First-principles data

[SevenNet-0+D3(BJ) (machine-learned potential)] AsSeCl (P21/m): volume = 24.0 Å³ per atom
[HSE] perovskite KZnF3 (Pm-3m), -1.5% biaxial strain in the (001) plane: calculated smallest direct gap = 8.181 eV
[PET-MAD-S 1.6 (machine-learned potential)] In4GeSb2S (I-42m): formation energy = -0.24 eV per atom
[GGA-PBEsol] VRh3 (No. 166): calculated band gap = 0.00 eV
[HSE] rutile TiO2 (remark: without LO-TO splitting): highest zone-center phonon = 829 cm⁻¹; vs lab value: highest zone-centre phonon 826 cm⁻¹ (rutile, single crystal, B2g mode)
[r2SCAN+rVV10] IrNiSn4 (P4/mmm): volume = 20.5 Å³ per atom
[r²SCAN] Ta2NbV3Mn6 (No. 65), +2% biaxial strain parallel to (010): density of states within about 0.4 eV of the Fermi level = 0.373 states/eV per atom, energy relative to the unstrained cell = 12.87 meV/atom, mean in-plane stress, positive in tension = 7.528 GPa
[EAM (force field)] TiAg (No. 51): lowest optical phonon at the zone centre (negative if imaginary) = 65.43 cm⁻¹
[GGA-PBEsol] Tl2PtCl6 (No. 225): bulk modulus = 20 GPa
[DFT-LDA] Sc2Zn (No. 139) (remark: without LO-TO splitting): highest zone-center phonon = 188 cm⁻¹
[GGA-PBEsol] ordered W0.75Mo0.25Ta2 (No. 71), under 16 GPa: density of states within about 0.4 eV of the Fermi level = 0.866 states/eV per atom
[r²SCAN] BAl3P3Sb (No. 156): volume = 20.3 Å³ per atom
[DFT-LDA] AlCu (No. 191), -1.2% [1-100] uniaxial strain: volume = 14.4 Å³ per atom; vs lab value: unstrained AlCu (C2/m): volume 14.03 Å³/atom (diffraction)
[GGA-PBEsol] Rh2PtAl (No. 123): density of states within about 0.2 eV of the Fermi level = 0.814 states/eV per atom, mean Fermi velocity = 4.253 10⁵ m/s, shear modulus (Hill average) = 105.3 GPa, Young's modulus (Hill average) = 276.7 GPa, elastic constant C11 = 337.7 GPa, elastic constant C12 = 180.7 GPa
[r²SCAN] Ga2AlAsSb2 (No. 119), -3% [110] uniaxial strain (remark: without LO-TO splitting): highest zone-center phonon = 281 cm⁻¹
[SOGGA11] GaAlNP (No. 156), uniaxial ε_[11-20] = -2.25%, ε_⊥ = 0 (remark: without LO-TO splitting): highest zone-center phonon = 715 cm⁻¹
[r²SCAN] EuCo2Ge2 (No. 139): lowest optical phonon at the zone centre (negative if imaginary) = 121.3 cm⁻¹
[r²SCAN] CuAgZnGeS4 (No. 82), +3.38% [110]/[001] shear strain: calculated smallest direct gap = 0.723 eV
[PET-OMat-S (machine-learned potential)] InGaAlSb3 (No. 156): elastic constant C44 = 20.43 GPa, Poisson's ratio (Hill average) = 0.274, Vickers hardness (empirical estimate) = 3.370 GPa, longitudinal speed of sound in a polycrystal = 3.808 km/s, transverse speed of sound in a polycrystal = 2.123 km/s, elastic Debye temperature = 221.1 K
[r²SCAN] Li2InGaSeTe3 (No. 1), under 6 GPa: lowest optical phonon at the zone centre (negative if imaginary) = 46.99 cm⁻¹
[MACE-MPA-0 (machine-learned potential)] HgZn3STe3 (P3m1), +2.4% biaxial strain in the (10-10) plane: lowest optical phonon at the zone centre (negative if imaginary) = 25.93 cm⁻¹
[vdW-DF3-opt1] NaIrS2 (No. 166): hole mass (harmonic mean over directions) = 0.918 m_e
[r²SCAN] MgCu2Ga (P4/mmm), +1.2% shear strain between [100] and [001]: lowest optical phonon at the zone centre (negative if imaginary) = 90.54 cm⁻¹
[MACE-MPA-0 (machine-learned potential)] ZrCu2Sn2 (No. 139): volume = 19.1 Å³ per atom
[PET-OMat-S (machine-learned potential)] Sr4Cd (No. 221): bulk modulus = 13 GPa
[GGA-PBEsol] CaSnTe2 (R-3m): hole mass (harmonic mean over directions) = 0.226 m_e, shear modulus (Hill average) = 24.56 GPa, Young's modulus (Hill average) = 61.89 GPa, elastic constant C11 = 72.36 GPa, elastic constant C12 = 20.90 GPa
[HSE] AgGa3 (No. 123) (remark: doubtful): mean Fermi velocity = 10.49 10⁵ m/s
[r²SCAN] ordered Ge0.125Si0.875 (No. 215): calculated smallest direct gap = 0.590 eV
[PET-OMAD-S (machine-learned potential)] Y3Ag3ZrTe8 (No. 166): bulk modulus = 47 GPa
[MACE-MPA-0 (machine-learned potential)] Sc3TiSn2N2 (P3m1): bulk modulus = 108 GPa
[r²SCAN] Y3PdMg2 (P4/mmm): lowest optical phonon at the zone centre (negative if imaginary) = 66.65 cm⁻¹
[r²SCAN] Cs2MgI4 (No. 139): mean electronic relative permittivity = 3.168, long-wavelength refractive index (mean over directions) = 1.780, birefringence (extraordinary less ordinary index) = -0.030